Simulation summary

According to optB86b-vdW, InSn (P6_3/mmc) has an E_form of 0.08 eV atom⁻¹.

At the PET-OMAD-S (machine-learned potential) level, Sc3Cu2In (P4/mmm) shows a mean atomic volume of 18.2 A^3/atom.

At the PBEsol+DMFT level, MnIr7 (Fm-3m) (remark: not the ground state) shows a largest long-lived d-shell local moment in the paramagnetic state of 2.691 Bohr magnetons and a largest instantaneous d-electron local moment of 3.121 Bohr magnetons.

At the PET-OMat-S (machine-learned potential) level, Ti2NbTa3N6 (R3) shows an elastic modulus C44 of 167.9 GPa, a Poisson's ratio (Voigt–Reuss–Hill average) of 0.276, a speed of sound (longitudinal, polycrystalline) of 6.801 km/s, a shear sound speed (polycrystalline) of 3.782 km/s and a Debye temperature derived from elastic moduli of 569.4 K.

Measurements on unstrained YSi2 (P6/mmm) find a = 3.85, c = 4.14 Å (diffraction). Measurements on unstrained YSi2 (hexagonal, P6/mmm) find a density of 4.265 g/cm³ (X-ray). According to r²SCAN, YSi2 (P6/mmm) (+3.6% uniaxial strain along [1-100]) has a lattice parameter a of 4.147 angstrom, a cell length c of 4.014 angstrom, a mass per unit volume of 4.207 g/cc, a mean nearest-neighbour (NN) spacing of 2.569 angstrom, a shortest Y–neighbor distance in the first coordination shell of 3.038 angstrom and a longest center-to-vertex distance in the Y coordination polyhedron of 3.187 angstrom.

According to r²SCAN, LiGaSSe (I2_12_12_1) (-3% isotropic strain within the (010) plane) (remark: without LO-TO splitting) has a highest optical phonon frequency at Γ of 385 cm-1.

According to mTASK, Ca2CuO3 (dicalcium cuprate) (Immm) (uniaxial strain ∥ [100]: -2%) has a DOS near E_F (about ±0.2 eV) of 0.106 states/eV per atom.

According to PET-OMat-S (machine-learned potential), ZrTa2C (Cmmm) (+2% isotropic strain within the (001) plane) has an E_strain of 16.18 meV/atom and an average in-plane normal stress (+ tensile, − compressive) of 7.641 GPa.

At the MACE-MPA-0 (machine-learned potential) level, In3Al3Sb2As4 (P3m1) shows a minimum optical phonon frequency ω_min at the Γ point (imaginary modes negative) of 27.75 cm-1.

According to PET-MAD-S 1.6 (machine-learned potential), Ga6PAs2Sb3 (P3m1) has a mean atomic volume of 25.4 A^3/atom.

At the MACE-MPA-0 (machine-learned potential) level, Rh4GaAlSn2 (Pmmm) shows a mean atomic volume of 15.5 A^3/atom.

At the GGA-PBEsol level, Ba2BiSbO6 (C2/m) shows an average nearest-neighbor distance around Bi (CN = 6) of 2.313 angstrom and an average nearest-neighbor distance around Sb (CN = 6) of 2.009 angstrom.

According to LDA, ScZr3O (Pm-3m) has a mean atomic volume of 17.7 A^3/atom.

According to GGA-PBEsol, LiKAl2S4 (I-4) has a static ε_r of 8.8.

According to r²SCAN, In2GaAl3As6 (C222) has a mean atomic volume of 24.6 A^3/atom.

According to GGA-PBEsol, LaPd2Sn2 (C2/m) has an E_form of -0.82 eV atom⁻¹.

At the r²SCAN level, Ba2BiTaO6 (C2/m) (+3% biaxial (100) strain at constant perpendicular cell length) shows a mean nearest-neighbour (NN) spacing of 2.204 angstrom, a shortest Bi–neighbor distance in the first coordination shell of 2.341 angstrom and a longest center-to-vertex distance in the Bi coordination polyhedron of 2.433 angstrom.

At the SCAN level, GaAl2N2P (P3m1) (uniaxial strain ∥ [11-20]: -2.25%) shows a DOS near E_F (about ±0.2 eV) of 0.065 states/eV per atom.

According to r²SCAN, In2Al2AsSb3 (P-4m2) has a mass per unit volume of 4.915 g/cc, a mean nearest-neighbour (NN) spacing of 2.674 angstrom, a lattice parameter a of 4.419 angstrom, a cell length c of 12.52 angstrom and an avg. NN distance at the As site (4 neighbors) of 2.669 angstrom.

In the lab, unstrained HgSe (cubic, F-43m) shows a density of 8.26 g/cm³. According to r²SCAN+D3(BJ), cinnabar-type mercury selenide (+3% isotropic strain within the (11-20) plane) has a lattice parameter a of 4.397 angstrom, a cell length c of 10.10 angstrom, a mass per unit volume of 8.434 g/cc, a mean nearest-neighbour (NN) spacing of 2.510 angstrom, a shortest Se–neighbor distance in the first coordination shell of 2.509 angstrom and a longest center-to-vertex distance in the Se coordination polyhedron of 2.513 angstrom.

At the GGA-PBEsol level, ZrNbV2N4 (Pmm2) shows a Debye temperature derived from elastic moduli of 776.5 K.

At the MACE-MPA-0 (machine-learned potential) level, AuPbBi (F-43m) shows a bulk elastic modulus of 51 GPa.

According to GGA-PBEsol, Ti2Mo (Cmcm) (remark: without LO-TO splitting) has a highest optical phonon frequency at Γ of 262 cm-1.

At the HSE06 level, TiTaMo2 (Pmmm) shows a bulk elastic modulus of 216 GPa.